Computed values

When Ba<sub>4</sub>Zr<sub>4</sub>Al<sub>14</sub>Te (space group P-3m1, No. 164) is calculated with r²SCAN, the net magnetic moment μ is 0.00 μ_B/atom.
When Ag2CdSnSe2S2 (space group C2) is calculated with r²SCAN+rVV10, the calculated bandgap is 0.57 eV.
We ran r²SCAN+rVV10 on Bi<sub>3</sub>SbS<sub>6</sub> (space group Pc, No. 7) and found that its calculated bandgap is 1.47 eV.
We ran r²SCAN on BeSiN2 (space group Pmc21) and found that its calculated lowest direct bandgap is 6.20 eV.
Experimentally, CoN2 (Pnnm) has a bulk modulus of 216 GPa (in situ high-pressure X-ray diffraction). When CoN<sub>2</sub> (space group Pnnm, No. 58) is calculated with r²SCAN, the bulk modulus K is 274 GPa.
We ran r²SCAN on Li<sub>2</sub>Ca<sub>4</sub>SiTe<sub>3</sub> (space group Pmmn, No. 59) and found that its bulk modulus K is 37 GPa.
When ZnS (phase not stated) is measured, the shear modulus is 33 GPa (ceramic, 293 K, polycrystal average computed from measured single-crystal data) and the Young's modulus is 74 GPa. We ran r²SCAN on ZnS (space group P4<sub>2</sub>/mnm, No. 136) and found that its rigidity modulus is 22 GPa and its E is 61 GPa.
We ran r²SCANh on Sr<sub>16</sub>Ag<sub>2</sub>Zr<sub>3</sub>Ti<sub>11</sub>O<sub>48</sub> (space group P1, No. 1) and found that its ρ<sub>calc</sub> is 5.34 g cm⁻³.
When CsSi (space group C2/c, No. 15) is calculated with r²SCAN+rVV10, the net magnetic moment μ is 0.00 μ_B/atom.
When Bi<sub>4</sub>Se<sub>3</sub>S<sub>3</sub> (space group Pmc2<sub>1</sub>, No. 26) is calculated with HSE06, the calculated bandgap is 1.70 eV.
When orthorhombic BaSiO<sub>3</sub> is calculated with G0W0 from r²SCAN, the calculated G₀W₀ quasiparticle band gap is 7.60 eV.
When the (01-18) surface plane of Cu<sub>6</sub>Ge (space group R-3m, No. 166) is calculated with r²SCAN, the WF is 4.62 eV.
We ran r²SCAN on the (10-119) surface of Pr9In2As8 (space group R-3m) (remark: on (1 0 −1 19), next to In and Pr) and found that its activation barrier E<sub>a</sub> for dissociative adsorption of H<sub>2</sub>(g) calculated with the r2SCAN functional is 0.46 eV, its r2SCAN transition-state energy for H<sub>2</sub> dissociation is 0.46 eV and its r2SCAN energy of H<sub>2</sub> fragments coadsorbed on neighboring sites is -0.31 eV.
When Ca<sub>5</sub>LaNi<sub>9</sub> (space group P31m, No. 157) is calculated with r²SCAN+rVV10, the volume per atom is 22.1 Å³/atom.
When Li<sub>3</sub>La<sub>3</sub>Sb<sub>4</sub> (space group I-43d, No. 220) is calculated with r²SCAN, the bulk modulus K is 47 GPa.
We ran r²SCAN on CsNiCuP<sub>2</sub> (space group I-4m2, No. 119) and found that its calculated bandgap is 0.00 eV.